First-principles data

- K2MgAu9 (Pmna): r2SCAN computed Eg 0.00 eV
- orthorhombic B4 C1 N3 Rb1 (Cmcm): HSE06 computed Eg 2.28 eV
- triclinic As1 Cd16 Ge16 N31 (P1): r2SCANh computed Eg 1.52 eV
- orthorhombic ordered CsTe0.75Se0.25 (Pbam): r2SCAN+rVV10 computed Eg 1.40 eV
- tetragonal C1 N1 Ta2 (I41/amd): r2SCAN computed Eg 0.00 eV
- monoclinic Hf2 O6 Te1 (P21): r2SCAN computed Eg 3.84 eV
- ilmenite-type TiSnO3: HSE06 computed Eg 2.18 eV; vs observed: band gap = 1.82 eV (powder, diffuse reflectance)
- triclinic Ga1 Nd1 O12 Pb2 Sr1 Ti3 (P1): HSE06 (remark: 4f levels left out) computed Eg 3.82 eV
- cubic Cs3 Ge8 Si15 (Pm-3n): r2SCAN computed Eg 0.00 eV
- tetragonal Ga1 Sn1 W1 (P4/nmm): r2SCAN computed Eg 0.00 eV
- orthorhombic Ag2 Nb3 Se6 (Pbcn): HSE06 computed Eg 0.00 eV
- tetragonal As1 Ca1 Sc3 Si1 (P4/nmm): r2SCAN computed Eg 0.00 eV
- TlDySe2 (R-3m): HSE06 (remark: 4f levels left out) computed Eg 1.70 eV
- MgZnO2 (I41/amd): HSE06 computed Eg 3.82 eV; vs observed: Mg0.5Zn0.5O (alloy): band gap = 4.5 eV (film, metastable solid solution)
- RbBa2PCl2 (P63/mmc): r2SCAN+rVV10 computed Eg 1.58 eV
- triclinic As3 Bi2 O12 Sb3 (P-1): HSE06 computed Eg 4.13 eV